Simulation summary

* AgFe2SnSe6 (P-1, No. 2): DFT (PBEsol) bulk modulus 97 GPa
* Cu2NiMn3O8 (Cm, No. 8): r²SCAN+U bulk modulus 168 GPa
* ScNi3Cu2 (Cmmm, No. 65), (110) facet, spin-restricted: DFT (r2SCAN) surface energy 1.82 J/m²
* Fe7AlB6 (P-1, No. 2): DFT (r2SCAN) formation energy from the elements -0.28 eV atom⁻¹
* WSb2O6 (P1, No. 1): r²SCANh computed smallest direct gap 2.62 eV, density 6.81 g/cm³ [experimental value: WSb2O6 (tungstibite, P21212): density = 6.9 g/cm³ (single crystal); WSb2O6 (P-1): band gap = 2.42 eV (nanostructure, UV-vis absorption edge of a suspension)]
* Sr2La6O9 (R-3m, No. 166): DFT (r2SCAN) formation energy from the elements -3.15 eV atom⁻¹
* CsIr2Ge2 (I4/mmm, No. 139): DFT (r2SCAN) magnetic moment per atom 0.00 μB per atom
* CdBeTe2 (Pna21), (320) surface: r²SCAN+rVV10 surface energy 0.41 J/m²
* Co2Ta4Se13 (C2/m, No. 12), (40-1) facet, spin-restricted: r²SCAN+rVV10 surface energy 0.27 J/m²
* Zr2Ti6N7 (Fm-3m, No. 225), (100) facet: DFT (r2SCAN) surface energy 1.57 J/m²
* Cr2P (P21/m, No. 11), (010) facet: DFT (r2SCAN) vacuum work function 4.55 eV
* Ag14Hg7RuSi6O28 (C2, No. 5): DFT (r2SCAN) formation energy from the elements -1.10 eV atom⁻¹